Crystal, Space group, Method, Heat of formation [eV atom⁻¹], experiment
tetraindium tritelluride (In4Te3), "Pnnm, No. 58", SCAN, -0.3, "formation enthalpy -235.5 kJ/mol (powder, 298.15 K, bomb calorimetry of the reaction with Te to InTe)"